Computed values

Within HSE06 hybrid DFT, CoIrRu4Si2 [P-4m2] is found to have a calculated band gap Eg of 0.0 eV. α-tungsten(VI) chloride was studied in HLE17, where its calculated band gap Eg equals 1.9 eV. MgZn6S6Se [R3m] (at 1.5 GPa) was studied in DFT (PBEsol), where its calculated band gap Eg equals 1.6 eV. scheelite-type calcium molybdenum oxide [I4_1/a] ((001)-plane biaxial strain: +1%) was studied in SCAN, where its calculated band gap Eg equals 3.7 eV. In the lab, unstrained CaMoO4 (I41/a) shows a band gap of 4.76 eV (single crystal, optical absorption edge).